When SrNiSi2 (R3m) is calculated with r²SCAN, the density of states within about 0.4 eV of the Fermi energy is 0.319 states/eV per atom.
When a (110)-oriented surface of silver manganese chromium sulfide (Ag<sub>2</sub>MnCr<sub>2</sub>S<sub>6</sub>) (C2/m) (10.1 Å film) is calculated with LDA+U, the total magnetic moment per atom is 0.8 μB/atom.
When a (110)-oriented surface of intermetallic Sc<sub>2</sub>TiRh<sub>3</sub> (P4/mmm) (8.8 Å film) is calculated with r²SCAN, the WF is 4.1 eV.
We ran LDA on Sc6CuAuAl4 (I4/mmm) (remark: doubtful: it includes the strain energy of another functional's geometry) and found that its ΔE<sub>f</sub> is -0.5 eV/atom.
When intermetallic AuAg<sub>3</sub>In (R3m) is calculated with SevenNet-l3i5 (machine-learned potential) (remark: without LO-TO splitting), the maximum zone-center phonon frequency (no LO-TO splitting) is 144 cm⁻¹.
When a substitutional I impurity at the At site (IAt) in GeBrAt (P3m1) (1 in 9) is calculated with r²SCAN+rVV10, the lattice constant a is 4.172 Å, the c is 6.661 Å, the average distance from the dopant site to its 3 nearest neighbors is 2.993 Å and the atomic volume change ΔΩ/Ω<sub>0</sub> is -0.448 %.
We ran TM on a substitutional In impurity at the Pd site (InPd) in ordered ZrPdCuGa<sub>0.5</sub>Al<sub>0.5</sub> (P-4m2) (12.5% In) and found that its density of states within about 0.4 eV of the Fermi energy is 0.318 states/eV per atom.
We ran PBEsol on quaternary Heusler CoFeMnSi and found that its total magnetic moment per atom is 1.0 μB/atom. When it is measured, the saturation moment per atom is 0.8825 μB (single crystal, 50 K, magnetometry).
We ran HSE06 on a (001)-oriented surface of intermetallic WIr<sub>3</sub> (Pmmn) (9.6 Å film) and found that its density of states within about 0.2 eV of the Fermi energy is 0.684 states/eV per atom.
When a substitutional S impurity at the N site (SN) (site 2 of 5) in ordered Hf<sub>0.6</sub>Zr<sub>0.2</sub>Ti<sub>0.2</sub>N (R3m) (1 in 20) is calculated with r²SCAN+rVV10+SOC, the density of states within about 0.4 eV of the Fermi energy is 0.328 states/eV per atom.
We ran HSE06 on a (11-20)-oriented surface of titanium rhodium nitride (Ti<sub>2</sub>RhN) (R-3m) (8.7 Å film) and found that its calculated VBM–CBM gap is 0.0 eV.
When actinium vanadium aluminum oxide (Ac<sub>2</sub>VAlO<sub>6</sub>) (Fm-3m) is calculated with HSE06, the maximum local spin moment is 1.817 μB.